First-principles data

At the r²SCAN level, a silicon-on-antimony substitution in Hf4C2SbTe [P-6m2] (on 1 of 4 sublattice sites) shows a density of states within about 0.4 eV of the Fermi energy of 0.317 states/eV per atom.
At the r2SCAN-L level, La2Ni2GeAs [P-6m2] shows a density of states within about 0.4 eV of the Fermi energy of 0.695 states/eV per atom.
At the PBEsol level, IrNi2Zn4 [I4/mmm] shows a density of states within about 0.4 eV of the Fermi energy of 0.379 states/eV per atom.
According to HSE06, Ti4ZnAlC2 [Amm2] has a density of states within about 0.4 eV of the Fermi energy of 0.391 states/eV per atom.
According to PBEsol, neutral lanthanum on the copper site (4-fold site) in La2PdCu3Al4 [P-4m2] (40 atoms per supercell) has a density of states within about 0.4 eV of the Fermi energy of 0.621 states/eV per atom.
At the r2SCAN+SOC level, a silver-on-copper substitution in PtPd6Cu [P4/mmm] (on 1 of 4 sublattice sites) shows a density of states within about 0.4 eV of the Fermi energy of 1.361 states/eV per atom.
According to SOGGA, Pb substituting for In in InAu5Sb2 [P21/m] (1 in 4) has a density of states within about 0.4 eV of the Fermi energy of 0.369 states/eV per atom.
According to LAK, neutral tin on the hafnium site in SnHf2MoS8 [C2/m] (24 atoms per supercell) has a density of states within about 0.4 eV of the Fermi energy of 0.351 states/eV per atom.
At the r2SCAN+rVV10 level, Ba2HfFeO6 [Fm-3m] shows a density of states within about 0.4 eV of the Fermi energy of 0.158 states/eV per atom, a spin polarisation of the electronic states near the Fermi level of 98.19 % and a largest local spin magnetic moment μ_spin of 3.481 μ_B.
According to PBEsol, Pd3PtSn8 [Pm-3m] (remark: doubtful) has a density of states within about 0.4 eV of the Fermi energy of 0.411 states/eV per atom.
At the mBEEF level, Se substituting for Te (next to 6 Te) in PbTe3 [P4/nmm] (1 in 24) shows a density of states within about 0.4 eV of the Fermi energy of 0.422 states/eV per atom.
At the LDA level, antiperovskite Co4N shows a density of states within about 0.4 eV of the Fermi energy of 1.339 states/eV per atom, a spin polarisation of the electronic states near the Fermi level of -65.27 % and a largest local spin magnetic moment μ_spin of 1.865 μ_B. Experimentally, Co4N (Pm-3m) has an ordered moment of 1.43 μB (film, for Co, 300 K, XMCD).
According to PBEsol, a tin-on-zinc substitution in Y2ZnAl [Amm2] (on 1 of 6 sublattice sites) has a density of states within about 0.4 eV of the Fermi energy of 0.974 states/eV per atom.
According to HSE06, Y6LiCu11Sn3Ge9 [P2] has a density of states within about 0.4 eV of the Fermi energy of 0.262 states/eV per atom.
According to optB88-vdW, a neutral selenium monovacancy (site 7 of 8) in Nb2WMoSe8 [P1] (24 atoms per supercell) (remark: doubtful: the cells may differ in a second way, such as a distortion that only some of them made, so their differences needn't come from the stated change) has a density of states within about 0.4 eV of the Fermi energy of 0.407 states/eV per atom.
According to rVV10, neutral interstitial titanium in TiTe [P4/nmm] (32 atoms per supercell) has a density of states within about 0.4 eV of the Fermi energy of 0.925 states/eV per atom.